TiPtSi (F-43m), on the lattice of TiNiSi by PET-OMat-S (machine-learned potential) -> polycrystalline longitudinal sound velocity 6.569 km s⁻¹, transverse elastic wave velocity in the polycrystal 2.838 km s⁻¹, Debye temperature (elastic) 391.8 K
B1 LiBr by PET-MAD-S 1.6 (machine-learned potential) -> polycrystalline longitudinal sound velocity 3.861 km s⁻¹, transverse elastic wave velocity in the polycrystal 2.301 km s⁻¹, Debye temperature (elastic) 277.3 K [measured: longitudinal speed of sound 3.62 km/s (298 K), transverse speed of sound 2.07 km/s (at 298 K), Debye temperature 340 K (from measurements near half the Debye temperature)]
Hg3Sb2P4 (P-43m) by MACE-MPA-0 (machine-learned potential) -> polycrystalline longitudinal sound velocity 2.954 km s⁻¹, transverse elastic wave velocity in the polycrystal 1.166 km s⁻¹, Debye temperature (elastic) 131.8 K
cubic InB3P4 (P-43m, cubic), at the lattice parameters of GaB3P4 by AM05 (remark: doubtful) -> polycrystalline longitudinal sound velocity 8.131 km s⁻¹, transverse elastic wave velocity in the polycrystal 4.396 km s⁻¹, Debye temperature (elastic) 610.1 K